First-principles data

With MACE-MPA-0 (machine-learned potential), we obtain for tetragonal Al$_{3}$Rh$_{2}$Mn (P4/mmm) a formation enthalpy of -0.81 eV atom⁻¹. With GGA-PBEsol, we obtain for orthorhombic AuFrSe (Cmcm) an aggregate shear-wave velocity V$_{S}$ of 0.802 km s⁻¹ and a Debye temperature from elastic constants of 78.54 K. Calculations on tetragonal Ni$_{2}$PtFeN (P4/mmm) with HSE (remark: not the ground state; doubtful) yield a formation enthalpy of -0.25 eV atom⁻¹. Calculations on cubic CrGe (P2$_{1}$3) (+1% biaxial strain in the (001) plane) with rev-vdW-DF2 yield an average DOS within approximately ±0.2 eV of the Fermi level of 1.003 states/eV per atom, an electron spin polarization in an energy window around E$_{F}$ of 40.60 % and a largest local magnetic moment (spin contribution) of 1.039 μ_B. Experiment gives unstrained WNiO4 (monoclinic wolframite, P2/c) a highest zone-centre phonon of 892 cm⁻¹ (single crystal, 300 K, polarized Raman scattering). With GGA-PBEsol, we obtain for monoclinic WNiO$_{4}$ (P2/c) (-3% biaxial strain in the (100) plane) (remark: not the ground state; without LO-TO splitting) a highest optical phonon frequency at Γ of 837 cm⁻¹. With GGA-PBEsol, we obtain for CsAlC2O6 (R-3) (remark: doubtful) an electron effective mass m* of 1.54 m0. Calculations on orthorhombic AuI (Cmme) with r2SCAN+D3(BJ) yield a calculated energy band gap of 1.43 eV. Experimentally, Ag2CdSnSe4 (orthorhombic, Cmc21) has a formation enthalpy of -300.8 kJ/mol (298 K, EMF). With HSE, we obtain for Ag2CdSnSe4 (I-42m) a formation enthalpy of -0.45 eV atom⁻¹. Calculations on rhombohedral AlYCO (R$\bar{3}$m) with HSE12 yield a calculated energy band gap of 1.54 eV. Calculations on orthorhombic In$_{3}$SbSe$_{2}$ (Immm) (at 0.5 GPa) with WC yield an average DOS within approximately ±0.2 eV of the Fermi level of 0.302 states/eV per atom. With B3LYP, we obtain for monoclinic SrBa$_{3}$AsSe$_{2}$I (Pm) a bulk modulus B of 30 GPa. With r²SCAN, we obtain for trigonal Al$_{3}$CuTi$_{4}$ (P3m1) an a of 2.876 Å, a lattice constant c of 17.93 Å, a calculated density of 4.344 g/cm^3 and a mean nearest-neighbour distance of 2.750 Å. Calculations on RbAuSeSO8 (P1) with DD-RSH-CAM yield a calculated energy band gap of 5.69 eV. With DFT-LDA, we obtain for rhombohedral Sc$_{2}$S$_{3}$ (R$\bar{3}$c) a V/N of 20.0 Å^3/atom. With GGA-PBEsol, we obtain for Sc2AlN3 (Pmmm) an isotropic shear modulus μ (Hill approximation) of 167.5 GPa, a Young's modulus (Voigt–Reuss–Hill average) of 401.4 GPa, a ν$_{H}$ of 0.198, a speed of sound (longitudinal, polycrystalline) of 10.24 km s⁻¹ and an aggregate shear-wave velocity V$_{S}$ of 6.279 km s⁻¹. With optB88-vdW, we obtain for triclinic PtMnO$_{4}$ (P$\bar{1}$) a calculated energy band gap of 0.68 eV. With optPBE-vdW, we obtain for tetragonal Zn$_{3}$Au$_{2}$Ni (P4/mmm) a lowest zone-centre optic mode frequency (negative when imaginary) of 43.58 cm⁻¹. With GGA-PBEsol, we obtain for tetragonal K$_{2}$RbH$_{2}$F (I4/mmm) (+1.5% biaxial strain in the (001) plane, other dimensions held) an E(ε) − E(0) of 1.449 meV per atom and a mean biaxial stress (tension positive) of 0.676 GPa. Calculations on rhombohedral Y$_{2}$TeS (R3m) with WC yield a ⟨v$_{F}$⟩ of 3.172 10⁵ m/s. Calculations on Cd3Hg2Se5 (R3m) with r²SCAN yield a calculated density of 6.461 g/cm^3, a mean nearest-neighbour distance of 2.662 Å, an a of 4.354 Å, a lattice constant c of 53.23 Å and an avg. NN distance at the Se site (4 neighbors) of 2.665 Å. With HSE, we obtain for monoclinic Rb$_{3}$Cs$_{3}$H$_{3}$Br$_{2}$Cl (Cm) a calculated energy band gap of 4.11 eV. Calculations on MgGePN (I212121) with r²SCAN yield a bulk modulus B of 95 GPa. With PET-MAD-S 1.6 (machine-learned potential), we obtain for trigonal AlGa$_{3}$In$_{2}$P$_{6}$ (P3m1) a V/N of 22.1 Å^3/atom. Experimentally, unstrained SnO2 (P42/mnm) has a thermal conductivity of 0.302 W/(cm K), or 30.2 W/(m K) (ceramic, 310.5 K, 98 wt% SnO2, bulk density 6.56 g/cm3) and a thermal conductivity of 98 W/(m K) (along c, 300 K). Experimentally, unstrained SnO2 (rutile, P42/mnm) has a thermal conductivity of 55 W/(m K) (in the basal plane). Calculations on tetragonal rutile SnO$_{2}$ (-1.5% uniaxial strain along [110]) with r²SCAN yield a lowest zone-centre optic mode frequency (negative when imaginary) of 108.8 cm⁻¹, a κ$_{l}$,avg (300 K) of 45.29 W m-1 K-1, a κ$_{lat}$ ⊥ c at 300 K of 39.16 W m-1 K-1, a c-axis phonon thermal conductivity κ$_{ph}$ at T = 300 K of 57.55 W m-1 K-1 and a mean phonon thermal conductivity κ$_{ph}$ at 300 K, excluding phonon-isotope scattering of 47.83 W m-1 K-1. With r²SCAN, we obtain for FeCu3Si6N6 (P-31m) a formation enthalpy of 0.71 eV atom⁻¹. With GGA-PBEsol, we obtain for tetragonal Ti$_{2}$NiTa (P4/mmm) an orientationally averaged ρλ figure of merit of 8.683 10⁻¹⁶ Ω m², a resistivity–mean free path product in the basal plane of 7.136 10⁻¹⁶ Ω m², a ρ × λ parallel to the c axis of 15.32 10⁻¹⁶ Ω m², a ν$_{H}$ of 0.400, a speed of sound (longitudinal, polycrystalline) of 4.754 km s⁻¹ and an aggregate shear-wave velocity V$_{S}$ of 1.940 km s⁻¹. Calculations on monoclinic Au$_{2}$Ca$_{2}$AsP (Cm) with GGA-PBEsol yield a V/N of 21.4 Å^3/atom. Calculations on trigonal MoW$_{3}$Se$_{2}$Te$_{6}$ (P3m1) (+1.2% uniaxial strain along [1-100]) with r2SCAN+rVV10 yield a lowest zone-centre optic mode frequency (negative when imaginary) of 15.24 cm⁻¹. Calculations on MgCu2SiSeTe3 (Cm) (+2.25% biaxial strain in the (001) plane) with BLYP yield an E(ε) − E(0) of 4.987 meV per atom and a mean biaxial stress (tension positive) of 1.234 GPa. Calculations on chalcostibite CuSbS2 (Pnma) (-1.5% biaxial strain in the (001) plane, other dimensions held) with r²SCAN yield an E(ε) − E(0) of 4.011 meV per atom and a mean biaxial stress (tension positive) of -2.124 GPa. With HSE06+BSE, we obtain for tetragonal ZnMg$_{4}$O$_{5}$ (I4/mmm) (at 6 GPa) an electron–hole binding energy of the lowest direct excitonic state of 0.462 eV, an E$_{X}$ (lowest bright state) of 5.456 eV and a BSE refractive index at 589 nm of 1.859. With DFT-LDA, we obtain for orthorhombic Ag$_{2}$GeSSe$_{2}$ (Cmc2$_{1}$) an average DOS within approximately ±0.4 eV of the Fermi level of 0.122 states/eV per atom.